When the (101) surface of Ag2MnGeS4 (I-4) is calculated with DFT (r2SCAN), the surface energy σ is 0.45 J/m^2.

When BaMg₂N₂ (P3̄m1, No. 164) is calculated with diffusion Monte Carlo on cohesion (with LDA's fixed nodes, against r²SCAN+rVV10), the ΔE_coh (DMC − DFT) is -0.24 eV/atom.

When ordered ZrSe₁.₅S₁.₅ (Pm, No. 6) is calculated with r²SCAN+rVV10, the formation energy from the elements is -1.35 eV/atom.

When ZrNi₁₅Sn₄ (P4/mmm, No. 123) is calculated with hybrid DFT (HSE06), the calculated bandgap is 0.00 eV.

When scheelite CaWO₄ is calculated with the RPA on formation and cohesion (on r²SCAN's orbitals), the RPA formation energy is -2.79 eV/atom and the RPA cohesive energy is 6.09 eV/atom. Experiment gives it a formation enthalpy of -1645 kJ/mol (298 K, Barin's thermochemical tables).

When alpha-ThSi2-type LaGe₂ is calculated with DFT (r2SCAN), the formation energy from the elements is -0.75 eV/atom.

We ran DFT (r2SCAN) on TiPd₂(103) (I4/mmm, No. 139) and found that its E_vac − EF is 4.38 eV.

We ran DFT (r2SCAN) on Eu₂Pd₃AuGa₄ (P4mm, No. 99) (remark: the magnetic order is undecided) and found that its highest magnetic moment on any atom is 6.82 μB, its Js is 0.00 T, its Fermi-level spin polarization magnitude is 0.00 % and its min(E_non-FM) − EFM is -2 meV per magnetic atom.